Calculations on TaCu5 in P-62m (+3% uniaxial strain along [0001], other dimensions held) with GGA-PBEsol yield a density of electronic states g(E) within roughly 0.2 eV on either side of the Fermi level of 0.399 states/eV per atom, an E_strained − E_unstrained of 9.131 meV per atom and a stress along the uniaxial loading direction (positive for tension) of 8.066 GPa.
Calculations on Ag1 Co2 Rh1 Sc4 in R-3m with r²SCAN (remark: doubtful: a missing or small moment may come from starting with too little spin, or none) yield a density of electronic states g(E) within roughly 0.2 eV on either side of the Fermi level of 0.596 states/eV per atom.
With SCAN+rVV10, we obtain for Rh5Al3 in Cmmm (-0.5% biaxial strain in the (001) plane) a density of electronic states g(E) within roughly 0.2 eV on either side of the Fermi level of 0.511 states/eV per atom.
With GGA-PBEsol, we obtain for Ag1 Cu1 Ta1 in P4/nmm (ε_[100] = -0.5%, uniaxial) a density of electronic states g(E) within roughly 0.2 eV on either side of the Fermi level of 0.417 states/eV per atom, an E_strained − E_unstrained of 0.218 meV per atom and a stress along the uniaxial loading direction (positive for tension) of -0.949 GPa.
When Ba2FeMoO6 (Fm-3m) is measured, the ordered moment is 4.1 μB (for Fe, give or take 0.1, at 10 K, by neutron diffraction, on a powder). Calculations on double perovskite Ba₂FeMoO₆ (biaxially strained by -2.4% in the (110) plane) with SOGGA yield a density of electronic states g(E) within roughly 0.2 eV on either side of the Fermi level of 0.180 states/eV per atom, a spin polarization near the Fermi level of -99.80 % and a largest local spin magnetic moment μ_spin of 3.694 μB.
Calculations on Pt1 Sn1 Y1 in F-43m with LDA yield a density of electronic states g(E) within roughly 0.2 eV on either side of the Fermi level of 1.108 states/eV per atom, a mean Fermi velocity ⟨v_F⟩ of 2.792 10⁵ m/s, an arithmetic mean of the Voigt and Reuss shear moduli of 36.37 GPa, an isotropic Young's modulus in the Voigt–Reuss–Hill (VRH) scheme of 98.41 GPa, a C11 of 175.7 GPa and a C12 of 79.25 GPa.
Calculations on Pd3 Si4 in C2/m (biaxially strained by +1% in the (001) plane) with N12 yield a density of electronic states g(E) within roughly 0.2 eV on either side of the Fermi level of 0.348 states/eV per atom.
Calculations on Cd2 Ti1 Zn1 in P4/mmm (lattice fixed to that of TiZnIn₂) with HSE yield a density of electronic states g(E) within roughly 0.2 eV on either side of the Fermi level of 0.353 states/eV per atom, a spin polarization near the Fermi level of -35.02 % and a largest local spin magnetic moment μ_spin of 1.697 μB.